First-principles data

With PBEsol, we obtain for SnTe [P42/mmc] (remark: doubtful) a mean magnitude of the group velocity on the Fermi surface of 5.930 10⁵ m/s. Calculations on Cu5InTe [P4/mmm] with r2SCAN yield a phonon-limited in-plane resistivity ρab at room temperature of 13.40 μΩ cm, a ρph(300 K) along c of 26.10 μΩ cm, a λ of 0.277 and a mean free path of electrons at room temperature of 12.42 nm. Calculations on LiNbO3-type ZnGeO3 with mBEEF yield a mean atomic volume of 9.6 A^3/atom. Calculations on SrAu2Sn [R-3m] with PBEsol yield a bulk modulus B0 of 52 GPa. Calculations on TaPd2Al [P4/mmm] ((001) biaxial strain, ε = -1%) with LDA yield a calculated band gap of 0.00 eV. With TPSS, we obtain for Ti4Pt3Cu [Pmmm] an average DOS within approximately ±0.2 eV of the Fermi level of 1.087 states/eV per atom. Calculations on In5As4Sb [R3m] with SevenNet-0 (machine-learned potential) yield a mean atomic volume of 31.0 A^3/atom. Calculations on HfZrW2Ge2 [I4mm] with r2SCAN+SOC yield a mean atomic volume of 17.6 A^3/atom. With PET-OMat-S (machine-learned potential), we obtain for Cs4GaBr5 [I4] a mean atomic volume of 47.3 A^3/atom. Calculations on CaMnSiCO6 [R3] with r2SCAN yield a maximum zone-centre vibrational frequency of the computational cell of 1372 1/cm, a highest spin moment of any atom of 4.398 Bohr magnetons and a mixing energy relative to CaMnC2O6 and CaMnSi2O6 in the R-3 structure of 31.70 meV atom⁻¹. With PBEsol, we obtain for Ba2MnZn2Sb2O2 [I4/mmm] an average DOS within approximately ±0.2 eV of the Fermi level of 0.121 states/eV per atom, a spin polarisation near the Fermi level of -30.20 %, a G_VRH of 32.37 GPa, an E_VRH of 82.59 GPa, an elastic stiffness constant C11 of 116.0 GPa and an elastic stiffness constant C12 of 69.16 GPa. With MACE-MPA-0 (machine-learned potential), we obtain for YInO3 [Pnma] (remark: without LO-TO splitting) a highest optical phonon frequency at Γ of 603 1/cm. When YInO3 (P63cm) is measured, the highest zone-centre phonon is 611 cm⁻¹ (powder, 295 K, Raman). Calculations on Lu3Zr2N4 [P-3m1] with PBEsol (remark: without LO-TO splitting) yield a highest optical phonon frequency at Γ of 561 1/cm. Calculations on InPO4 [I4_1/amd] with r2SCAN yield a bulk modulus B0 of 163 GPa. Experiment gives InPO4 (Cmcm) a bulk modulus of 97 GPa (powder, synchrotron XRD in a diamond anvil cell). Calculations on Cd2SeTe [P4/nmm] with LDA yield a mean atomic volume of 24.2 A^3/atom. Calculations on orthorhombic KNbO3 (+2.4% biaxial (001) strain at constant perpendicular cell length) with DD-RSH-CAM yield a calculated minimum direct band gap of 5.438 eV.